BiSbSc₂ (space group #156), 4 + 4 superlattice; mBEEF (remark: doubtful: differences from other cells or methods may come from unequal k-meshes, smearings or other settings); electronic DOS in a window of about ±0.4 eV centered on the Fermi energy: 0.230 states/eV per atom
Co₄Fe₂SiZn (space group #123), 1 + 1 superlattice; PBEsol+DMFT; largest local d moment surviving at long times in the paramagnet: 2.534 μ_B; largest instantaneous d-electron local moment: 2.738 μ_B
N₂TiV (space group #166), 1 + 1 superlattice; PET-OMat-S (machine-learned potential); formation energy: -1.40 eV/atom
ordered PtPdSi₀.₅Ge₀.₅ (space group #99), 1 + 1 superlattice; DFT-r2SCAN; theoretical density: 12.55 g/cc; ⟨dNN⟩: 2.375 Å; cell parameter a: 3.839 Å; lattice parameter c: 6.319 Å; mean interatomic distance between silicon and its 9 nearest neighbouring atoms: 2.594 Å; mean interatomic distance between germanium and its 9 nearest neighbouring atoms: 2.659 Å
AlAsPTl (space group #25); DFT (LDA) (remark: doubtful: it includes the strain energy of another functional's geometry); formation energy: -0.14 eV/atom
MoPtSi (space group #62); SOGGA (remark: doubtful: it includes the strain energy of another functional's geometry); formation energy: -0.58 eV/atom
Al₂CuLiS₄ (space group #82); DFT-PBEsol; calculated Eg: 2.32 eV
Th2CuAgAsPO2 (space group Pm), 2 + 2 superlattice; DFT-PBEsol; electronic DOS in a window of about ±0.4 eV centered on the Fermi energy: 0.046 states/eV per atom
CaMgN₃P (space group #8), 1 + 1 superlattice; RS-DDH; strong-absorption edge at α = 10 × 10⁴ cm⁻¹: 5.743 eV; reflectance at 589 nm: 11.23 %; RI at 589 nm: 2.008; imaginary refractive index (589 nm): 0.000; RI at 193 nm: 2.626; imaginary refractive index (193 nm): 0.372
ordered Ba₀.₅Sr₀.₅Se₂Te (space group #4), 2 + 2 superlattice; MACE-MPA-0 (machine-learned potential); cell volume per atom: 30.2 Å^3/atom
ordered In₀.₅Ga₀.₅P₀.₅Sb₀.₅ (space group #17); DFT-PBEsol; reflectance at 589 nm: 38.87 %; RI at 589 nm: 4.021; imaginary refractive index (589 nm): 1.049; RI at 193 nm: 0.891; imaginary refractive index (193 nm): 2.355
Co2Ni2In2BiSb (space group Pm), 1 + 1 superlattice; DFT-r2SCAN; mean interatomic distance between bismuth and its 6 nearest neighbouring atoms: 2.644 Å; mean interatomic distance between antimony and its 6 nearest neighbouring atoms: 2.578 Å
ordered CaMg₀.₇₅Cd₀.₂₅ (space group #229); PBEsol+D3(BJ) (remark: doubtful: it includes the strain energy of another functional's geometry); formation energy: -0.13 eV/atom
Ni3GeTe2, sheet; r2SCAN+rVV10; WF: 4.45 eV
InGaP2 (space group P3m1), 3 + 3 superlattice; MACE-MPA-0+D3(BJ) (machine-learned potential); bulk elastic modulus: 74 GPa
ordered NbMo₂.₅W₂.₅ (space group #10), 1 + 1 superlattice; DFT-PBEsol; Debye temperature from elastic constants: 407.4 K
Au₄BiIn₄Sn (space group #156), 1 + 1 superlattice; TM (remark: doubtful: differences from other cells or methods may come from unequal k-meshes, smearings or other settings); electronic DOS in a window of about ±0.4 eV centered on the Fermi energy: 0.438 states/eV per atom
AgRhZr₄ (space group #65); PET-OMAD-S (machine-learned potential); Debye temperature from elastic constants: 288.5 K
AgAl (space group #187), 3 + 3 superlattice; DFT-r2SCAN; bulk elastic modulus: 99 GPa
Ni₃Sb (space group #194); DFT-r2SCAN; formation energy: -0.10 eV/atom [observed: Ni3Sb (δ, Pmmn): formation enthalpy = -75.3 kJ/mol]
Pd₂PtYb (space group #123); MACE-MPA-0 (machine-learned potential); cell volume per atom: 16.9 Å^3/atom
AuCu₂PdSn₂ (space group #107), 1 + 1 superlattice; MACE-MPA-0 (machine-learned potential); formation energy: -0.18 eV/atom
Cu₂InNi₂Y (space group #44), 1 + 1 superlattice; PET-OMat-S (machine-learned potential); bulk elastic modulus: 113 GPa
Ca6Mg2CN (space group P4/mmm), 2 + 2 superlattice; DFT-r2SCAN; cell volume per atom: 26.3 Å^3/atom
Ti2Ir2SiGe (space group P-6m2); DFT-HSE06; calculated Eg: 0.00 eV
ordered Hf₀.₅Ti₀.₅Br₁.₅Cl₁.₅ (space group #157), 1 + 1 superlattice; rev-vdW-DF2; electronic DOS in a window of about ±0.4 eV centered on the Fermi energy: 0.512 states/eV per atom
Au₂MgTa (space group #123); DFT-r2SCAN; theoretical density: 14.36 g/cc; ⟨dNN⟩: 2.852 Å; cell parameter a: 3.012 Å; lattice parameter c: 7.635 Å; mean interatomic distance between gold and its 12 nearest neighbouring atoms: 2.911 Å
BaSr2TeSeS (space group P1), 1 + 1 superlattice; vdW-DF-cx (remark: doubtful); effective mass of electrons: 0.37 m_e
CoInMn₂ (space group #216); DFT-r2SCAN (remark: not the ground state); electronic DOS in a window of about ±0.4 eV centered on the Fermi energy: 0.737 states/eV per atom; spin polarisation near the Fermi level: -45.11 %; maximum atom-resolved spin moment: 3.727 μ_B
FeMn₂Pb₃ (space group #65); DFT-PBEsol; cell volume per atom: 19.2 Å^3/atom
MoO₂Y₂ (space group #139); DFT-r2SCAN; cell volume per atom: 18.9 Å^3/atom
Cu₃Sn (space group #139); PET-OMAD-S (machine-learned potential); cell volume per atom: 13.8 Å^3/atom [observed: Cu3Sn (Cmcm): volume = 14.29 Å³/atom (293 K, diffraction)]